DFT results

Sc3Zn in Pm-3m by r2SCAN → bulk modulus B 62 GPa
CrFe2Si3 in Cmmm by PET-OMat-S (machine-learned potential) → bulk modulus B 145 GPa
Ta3Nb7 in C2/m by PBEsol → bulk modulus B 190 GPa
NbCu7 in Fm-3m by PET-OMat-S (machine-learned potential) → bulk modulus B 137 GPa
OsIn3 in P42/mnm by SevenNet-0 (machine-learned potential) → bulk modulus B 81 GPa
Sc2SbSe in R-3m by LDA → bulk modulus B 85 GPa
SrPdBi2O6 in R3 by PBEsol (remark: doubtful: the cell is unstable against strain in DFT) → bulk modulus B 105 GPa
Nb2PtSi2 in Immm by PBEsol → bulk modulus B 222 GPa
Ba2TaTiO6 in P4/mmm by HSE06 → bulk modulus B 184 GPa
Mg3Zn2S2Te3 in Imm2 by r2SCAN → bulk modulus B 50 GPa
Y2SSe2 in R3m, in the unit cell of Bi2SSe2 by rev-vdW-DF2 → bulk modulus B 25 GPa
HfPdGa in P-62m by HSE06 → bulk modulus B 156 GPa
rock salt YTe by PET-OMat-S (machine-learned potential) → bulk modulus B 60 GPa; vs measured: bulk modulus 67 GPa (powder, high-pressure energy-dispersive XRD)
KHf2PbS6 in C2/c by MACE-MPA-0 (machine-learned potential) → bulk modulus B 14 GPa
Ba2SrBr6 in P-62m by r2SCAN → bulk modulus B 33 GPa
Ti2O3 in Ia-3, in the unit cell of Mn2O3 by MACE-MPA-0 (machine-learned potential) → bulk modulus B 130 GPa; vs measured: unstrained Ti2O3 (α-Al2O3 type, R-3c): bulk modulus 207.29 GPa (300 K, adiabatic, Hill average of single-crystal constants, ultrasonic pulse)